Simulation summary

wurtzite beryllium oxide, +1% strain applied along the [1-100] axis by DFT-PBEsol (remark: without LO-TO splitting) → top optical phonon 867 cm⁻¹ [observed: unstrained BeO (bromellite, P63mc): highest zone-centre phonon 1097 cm⁻¹ (Raman)]
gallium vanadate (GaVO4) (Fd-3m, No. 227) by DFT-HSE06 (remark: without LO-TO splitting) → top optical phonon 1013 cm⁻¹
TaRuCo (P63/mmc, No. 194), at p = 6 GPa by DFT-r2SCAN (remark: without LO-TO splitting) → top optical phonon 282 cm⁻¹
CaPdCu2 (R3m) by DFT-r2SCAN (remark: without LO-TO splitting) → top optical phonon 236 cm⁻¹
Nowotny–Juza lithium zinc nitride, +0.5% strain applied along the [111] axis by PET-OMat-S+D3(BJ) (machine-learned potential) (remark: without LO-TO splitting) → top optical phonon 484 cm⁻¹
NbTi3CN3 (P3m1, No. 156) by PET-OMat-S (machine-learned potential) (remark: without LO-TO splitting) → top optical phonon 651 cm⁻¹
MgZn3Ge4As8 (P1, No. 1) by DFT-HSE06 (remark: without LO-TO splitting) → top optical phonon 314 cm⁻¹
Cd4SSeTe2 (R3m, No. 160) by MACE-MPA-0 (machine-learned potential) (remark: without LO-TO splitting) → top optical phonon 246 cm⁻¹
CaAg2Sn3 (P6/mmm) by DFT-r2SCAN (remark: without LO-TO splitting) → top optical phonon 166 cm⁻¹
In4SSe (C2/m, No. 12), under biaxial strain of +1% in the (001) plane by PET-OMAD-S (machine-learned potential) (remark: without LO-TO splitting) → top optical phonon 175 cm⁻¹
L12 VRh3, -0.75% strain applied along the [111] axis by HSE12 (remark: without LO-TO splitting) → top optical phonon 259 cm⁻¹
MgAl2Se4 (I-42m), +1.5% biaxial strain in the (001) plane by DFT-r2SCAN (remark: without LO-TO splitting) → top optical phonon 407 cm⁻¹
In3AlP3Bi (Cm, No. 8) by DFT-r2SCAN (remark: without LO-TO splitting) → top optical phonon 392 cm⁻¹
tungsten carbide (WC) (Cmcm, No. 63) by DFT-HSE06 (remark: without LO-TO splitting) → top optical phonon 601 cm⁻¹
CdGa2S4 (P-42m) by DFT-PBEsol (remark: without LO-TO splitting) → top optical phonon 344 cm⁻¹ [observed: CdGa2S4 (I-4): highest zone-centre phonon 367 cm⁻¹ (infrared reflectivity)]
Hg3PI3 (Pm, No. 6) by DFT-r2SCAN (remark: without LO-TO splitting) → top optical phonon 331 cm⁻¹
TiCu2 (P6/mmm, No. 191), at the lattice parameters of TiAg2 by DFT-PBEsol (remark: without LO-TO splitting) → top optical phonon 129 cm⁻¹
ScTiZr6Cu4 (I4mm, No. 107), under biaxial strain of +2.4% in the (001) plane by DFT-r2SCAN (remark: without LO-TO splitting) → top optical phonon 242 cm⁻¹
CsScO2 (P63/mmc, No. 194), at the lattice parameters of CsLuO2 by DFT-PBEsol (remark: without LO-TO splitting) → top optical phonon 508 cm⁻¹
SrCaZr2N4 (P4mm, No. 99) by DFT-HSE06 (remark: without LO-TO splitting) → top optical phonon 761 cm⁻¹
CsKCd2SPo2 (Cm), +3.6% biaxial strain in the (001) plane, other dimensions held by DFT-r2SCAN (remark: without LO-TO splitting) → top optical phonon 286 cm⁻¹
ScAu5 (P4/mmm, No. 123) by DFT-HSE06 (remark: without LO-TO splitting) → top optical phonon 223 cm⁻¹
HgNi (Pm-3m, No. 221), (001) in-plane biaxial strain of -2.25%, no out-of-plane cell relaxation by vdW-DF2 (remark: without LO-TO splitting) → top optical phonon 148 cm⁻¹
CsNO3 (Pmmn), -1% biaxial strain in the (100) plane by SOGGA (remark: without LO-TO splitting) → top optical phonon 1425 cm⁻¹